Within r2SCAN, LaYO2Te (I4mm, No. 107) is found to have a volume of 21 Å³ per atom.
Within r2SCAN, CsKAs3 (Fmmm, No. 69) is found to have a mean electron mass of 0.52 electron masses.
Within PBEsol, a substitutional Hf impurity at the Ta site in LiTaCoGa (F-43m, No. 216) (1 in 8) is found to have a substitution energy of -0.1 eV.
Within GFN1-xTB (tight binding), a neutral S vacancy (site 3 of 4) in ZrTaMo2S8 (P-6m2) (36-atom cell) (remark: doubtful: it relaxed to a cell whose proportions differ from the given one's by over 8%) is found to have a density of states within about 0.4 eV of the Fermi level of 0.384 states/eV per atom.
A neutral Zn vacancy in Fe4ZnGaC2 (P-6m2) (32-atom cell, from the pure elements) was studied in r2SCAN (remark: doubtful: it includes the strain energy of another functional's geometry), where its defect formation energy equals 1.3 eV.
Within HSE06+D3(BJ), a sheet of TiSnSSe3 (Cm) (2 layers) is found to have a calculated band gap of 0.0 eV.
Within PBEsol, F substituting for N (site 1 of 3) in Zr6N5 (C2/m) (1 in 15) is found to have a substitution energy of 0.8 eV.
A neutral vacant Al site (3-fold site) in CoAl3 (P-3m1, No. 164) (36-atom cell) was studied in r2SCAN, where its mean outward shift of the defect site's first shell of neighbours equals -0.113 Å and its largest shift of a host atom equals 0.170 Å.
Neutral interstitial Ge in Sn5GeSi4 (Cm, No. 8) (30-atom cell, from the pure elements) was studied in PBEsol+D3(BJ) (remark: doubtful: it includes the strain energy of another functional's geometry), where its defect formation energy equals 2.2 eV.
Sb2SeTe2 (C2/m, No. 12) was studied in rev-vdW-DF2, where its volume equals 31 Å³ per atom. Measurements on Sb2SeTe2 (R-3m) find a volume of 30.32 Å³/atom (302 K, diffraction).
In4Ga3Te6Se (P-1, No. 2) was studied in MACE-MPA-0 (machine-learned potential), where its lowest optical phonon at the zone centre (negative if imaginary) equals 37.65 cm⁻¹.
Within HSE06, a (11-20)-oriented VSn2 surface (P6422, No. 181) (11.3 Å film) is found to have a calculated band gap of 0.0 eV.